{"compound": "Al7P6Sb", "space_group": "Cm, no. 8", "system": "at 0.5 GPa", "method": "DFT-HSE06", "computed minimum direct energy gap [eV]": 1.189}
{"compound": "SrRh2SiGe", "space_group": "I4mm, no. 107", "method": "PBEsol+SOC", "DOS within ~0.2 eV of E_F [states/eV per atom]": 0.315}
{"compound": "ScGaAl2N4", "space_group": "C2/m", "method": "SevenNet-0 (machine-learned potential)", "modulus of rigidity (Hill average) [GPa]": 130.5, "Young's modulus E in the Hill approximation [GPa]": 328.3, "Poisson's ratio ν_H in the Hill approximation": 0.257, "longitudinal wave velocity of the polycrystalline aggregate [km s⁻¹]": 9.004, "transverse sound velocity v_t of the polycrystalline aggregate [km s⁻¹]": 5.146, "Debye temperature from elastic wave velocities [K]": 804.9}
{"compound": "Co2B", "space_group": "I4/mcm, no. 140", "method": "DFT-PBEsol", "average volume per atom [Å³ per atom]": 8, "experiment": "volume = 8.85 Å³/atom (diffraction)"}
{"compound": "Y3AlO6", "space_group": "R3, no. 146", "method": "DFT-PBEsol", "elastic tensor component C33 [GPa]": 178.7, "elastic tensor component C44 [GPa]": 74.77, "Poisson's ratio ν_H in the Hill approximation": 0.300, "longitudinal wave velocity of the polycrystalline aggregate [km s⁻¹]": 6.907, "transverse sound velocity v_t of the polycrystalline aggregate [km s⁻¹]": 3.690, "Debye temperature from elastic wave velocities [K]": 529.3}
{"compound": "RbYBiH", "space_group": "R3m, no. 160", "method": "DFT-PBEsol", "computed minimum direct energy gap [eV]": 1.628}
{"compound": "Pt3Cu2", "space_group": "R-3m", "method": "DFT-PBEsol", "average volume per atom [Å³ per atom]": 14}
{"compound": "InGa2AlSb4", "space_group": "I-4", "method": "MACE-MPA-0 (machine-learned potential)", "lowest zone-center optical phonon frequency (negative if imaginary) [1/cm]": 55.97}
{"compound": "V4CrMo", "space_group": "Cmmm, no. 65", "method": "PET-OMat-S (machine-learned potential)", "remark": "without LO-TO splitting", "highest optical phonon frequency at Γ [1/cm]": 293}
{"compound": "K2CaPbI6", "space_group": "Fm-3m, no. 225", "method": "DFT-r2SCAN", "remark": "doubtful", "orientationally averaged effective hole mass (harmonic average) [mₑ]": 1.098}
{"compound": "Ta4RhFe3", "space_group": "P4/mmm, no. 123", "method": "DFT-PBEsol", "a [Å]": 4.321, "lattice parameter c [Å]": 6.179, "volumetric mass density [g cm⁻³]": 14.31, "mean nearest-neighbour distance [Å]": 2.642, "minimum distance from Fe to its nearest neighbors [Å]": 2.628, "largest Fe–ligand distance in the first coordination shell [Å]": 2.685}
{"compound": "Mn3Co3Ni", "space_group": "I4mm, no. 107", "method": "MACE-MPA-0 (machine-learned potential)", "remark": "not the ground state", "lowest zone-center optical phonon frequency (negative if imaginary) [1/cm]": 81.20}
{"compound": "Ir8Li3CuGe4", "space_group": "I4/mmm, no. 139", "method": "DFT-r2SCAN", "DOS within ~0.4 eV of E_F [states/eV per atom]": 0.282}
{"compound": "Ru3CuPtNi7", "space_group": "Pmmm, no. 47", "method": "DFT-r2SCAN", "remark": "doubtful: it includes the strain energy of another functional's geometry", "E_form [eV per atom]": 0.2}
{"compound": "Pb2CdSn2S5", "space_group": "R-3m, no. 166", "system": "+0.5% biaxial strain in the (0001) plane", "method": "DFT-HSE06", "average volume per atom [Å³ per atom]": 25}
{"compound": "V8Ni", "space_group": "I4/mmm, no. 139", "method": "MEAM (force field)", "remark": "without LO-TO splitting", "highest optical phonon frequency at Γ [1/cm]": 285}
{"compound": "PdTeO3", "space_group": "P2_1/m, no. 11", "method": "N12", "onset energy of strong light absorption (abs. coeff. 10/μm) [eV]": 1.720, "R(589 nm) [%]": 25.84, "refractive index at 589 nm": 2.826, "imaginary refractive index (589 nm)": 0.778, "refractive index at 193 nm": 1.820, "imaginary refractive index (193 nm)": 1.487}
{"compound": "IrO3", "space_group": "R-3c, no. 167", "method": "DFT-PBEsol", "DOS within ~0.4 eV of E_F [states/eV per atom]": 0.550}
{"compound": "In5GaAlAs7", "space_group": "R3m, no. 160", "method": "DFT-HSE06", "computed VBM–CBM gap [eV]": 0.0}
{"compound": "MnFe3PtCo", "space_group": "Pmm2, no. 25", "method": "DFT (LDA)", "remark": "doubtful", "average volume per atom [Å³ per atom]": 11}
{"compound": "BaLa2O4", "space_group": "Fd-3m, no. 227", "method": "DFT-HSE06", "average volume per atom [Å³ per atom]": 20}
{"compound": "HfNbSe2Te2", "space_group": "C2/m, no. 12", "system": "-1% biaxial strain in the (100) plane", "method": "SOGGA11", "DOS within ~0.2 eV of E_F [states/eV per atom]": 0.477}
{"compound": "LiH3NBr", "space_group": "P2_1, no. 4", "method": "MACE-MPA-0+D3(BJ) (machine-learned potential)", "average volume per atom [Å³ per atom]": 13}
{"compound": "MgHfNi4", "space_group": "F-43m, no. 216", "method": "DFT-r2SCAN", "E_form [eV per atom]": -0.4}
{"compound": "BClBrI", "space_group": "P2_1/m, no. 11", "system": "+1% biaxial strain in the (010) plane, other dimensions held", "method": "PBE0", "computed VBM–CBM gap [eV]": 5.3}
{"compound": "Mn3GaVSe8", "space_group": "R3m, no. 160", "method": "DFT (LDA)", "total magnetic moment per atom [μ_B/atom]": 0.4}
{"compound": "Na3PS4", "space_group": "Pmn2_1, no. 31", "method": "DFT-PBEsol", "electron effective mass m* [mₑ]": 0.47}
{"compound": "Sc3Hf2ZrRu3Ir3", "space_group": "Imm2", "system": "-2.25% biaxial strain in the (010) plane", "method": "HISS", "DOS within ~0.4 eV of E_F [states/eV per atom]": 0.115}
{"compound": "In8Al2As8BiSb", "space_group": "Pm, no. 6", "method": "DFT (LDA)", "computed VBM–CBM gap [eV]": 0.0}
{"compound": "Hg2PoTe", "space_group": "P4/mmm", "system": "+1% uniaxial strain along [110]", "method": "DFT (LDA)", "average volume per atom [Å³ per atom]": 28}
{"compound": "SrCuAsF", "space_group": "P4/nmm", "method": "HSEsol", "computed VBM–CBM gap [eV]": 0.0}
{"compound": "HfPd2In", "space_group": "P4/mmm, no. 123", "system": "+1.6% biaxial strain in the (001) plane", "method": "MACE-MPA-0 (machine-learned potential)", "average volume per atom [Å³ per atom]": 19}